Mg<sub>2</sub>Au<sub>4</sub>ZnIn in No. 166 by r²SCAN => formation energy -0.42 eV/atom
GdCrS<sub>3</sub> in No. 62 by r²SCAN => quadrupole coupling size (Cr) 7.75 MHz, highest NQR line (Cr) 4.15 MHz
Nb<sub>4</sub>Rh<sub>3</sub>Ir in No. 47 by r²SCAN => bulk modulus 245 GPa
LuPd<sub>2</sub>Si in No. 62 by r²SCAN => quadrupole coupling size (Pd) 87.8 MHz, highest NQR line (Pd) 24.6 MHz, field gradient Vzz (Si) 1.80 ×10²¹ V/m², field gradient's asymmetry (Si) 0.55
Pr<sub>3</sub>Pt<sub>2</sub> in No. 148 by r²SCAN => permittivity at 633 nm (ε1) -7.1, permittivity at 633 nm (ε2) 18
Cu<sub>8</sub>GaAl<sub>2</sub> in No. 12 by r²SCAN => mean Bader charge (Cu) -0.41 e, mean Bader charge (Ga) 0.24 e, mean Bader charge (Al) 1.52 e
K<sub>3</sub>Cu<sub>3</sub>Th<sub>2</sub>S<sub>7</sub> in No. 63 by r²SCAN => hole mass (along a) 0.56 m_e
double perovskite Gd<sub>2</sub>MgIrO<sub>6</sub> by r²SCAN => bulk modulus 180 GPa
Na<sub>3</sub>Co(CO<sub>3</sub>)(PO<sub>4</sub>) (sodium cobalt carbonophosphate) in No. 4 by r2SCAN+U shifted to the HSE06 gap => refractive index at 589 nm (along b) 1.56, refractive index at 589 nm (at 5° from a) 1.61, refractive index at 589 nm (nearly perpendicular to the ab plane) 1.64
MnRh3Zn3 in R-3m by r²SCAN => site moments (Mn) 3.94 μB, site moments (Rh) 0.06 μB
Sc8PdGa2 in C2/m by r²SCAN => electrons per atom (filled shells, Ga 4p) 2.9, band centre from the Fermi level (filled shells, Ga 4p) -1.99 eV
SrNb10SiO19 in P63 by r2SCAN shifted to the HSE06 gap => calculated onset above band gap 0.02 eV, onset of direct absorption at 10 per μm 1.80 eV, direct absorption at 589 nm 23 per μm, efficiency of an ideal solar cell 0.5 μm thick by direct absorption 32.3 %
Sr2GeSe4 in Ama2 by r2SCAN with spin–orbit coupling => valence spin splitting 0.00 meV, valence spin splitting coefficient α 0.09 eV Å, conduction spin splitting 0.00 meV
Y2TiSi2 in P4/mbm by r²SCAN => plasma frequency 1.36 eV, rms Fermi velocity 1.97 ×10⁵ m/s, resistivity times mean free path 56.8 ×10⁻¹⁶ Ω m², lowest plasma frequency 1.34 eV, highest plasma frequency 1.40 eV, resistivity times mean free path along best axis 54.2 ×10⁻¹⁶ Ω m²
CsRbCa<sub>2</sub>As<sub>2</sub> in No. 99 by r2SCAN+rVV10 => energy above hull 4 meV/atom, cohesive energy 3.09 eV/atom, density 3.51 g/cm³
Rb<sub>3</sub>K<sub>4</sub>NaBr<sub>8</sub> in No. 166 by r2SCAN with spin–orbit coupling => valence spin splitting 0.00 meV, valence spin splitting coefficient α 0.00 eV Å, conduction spin splitting 0.00 meV, conduction spin splitting coefficient α 0.00 eV Å
ilmenite-type TiSnO<sub>3</sub> by r2SCAN with spin–orbit coupling => r2SCAN gap with the coupling 1.24 eV; vs experimental value: band gap = 1.82 eV (powder, diffuse reflectance)
Ba<sub>2</sub>NiSi<sub>3</sub> in No. 189 by r²SCAN (remark: metallic, and in good metals electrons carry most of the heat) => electronic thermal conductivity by Wiedemann Franz at 300 K 14 W/(m K), bulk over shear modulus 1.67, longitudinal sound speed 4.50 km/s, transverse sound speed 2.60 km/s, mean sound speed 2.88 km/s, Debye temperature 296 K, minimum lattice thermal conductivity 0.64 W/(m K)
GdCrPoO<sub>6</sub> in No. 163 by r²SCAN => hole mass (in the ab plane) 2.4 m_e, hole mass (along c) 7.8 m_e
LaZn<sub>3</sub>Ge<sub>2</sub> in No. 12 by r²SCAN => reflectance (450 nm) 56 %, reflectance (550 nm) 55 %, reflectance (633 nm) 59 %, reflectance (650 nm) 59 %
ScHf2Al6 in P6/mmm by r²SCAN => interband ε2 (3 eV) 23, interband ε2 (5 eV) 10
C<sub>24</sub>H<sub>14</sub>F<sub>12</sub>N<sub>4</sub>O<sub>8</sub>Rh<sub>2</sub> in No. 2 by r2SCAN+rVV10 => electron mass (along [101]) 0.56 m_e, electron mass (at 22° from [10−1]) 28 m_e
Ta<sub>4</sub>Mo<sub>3</sub>Pt in No. 47 by r²SCAN => wavelength (dip in reflectance) 390 nm, reflectance (dip in reflectance) 50 %
LaFe<sub>2</sub>SnO<sub>6</sub> in No. 1 by r2SCAN+U => elastic constant (C11) 274 GPa, elastic constant (C12) 136 GPa, elastic constant (C13) 95.6 GPa, elastic constant (C22) 248 GPa, elastic constant (C23) 89.8 GPa, elastic constant (C33) 181 GPa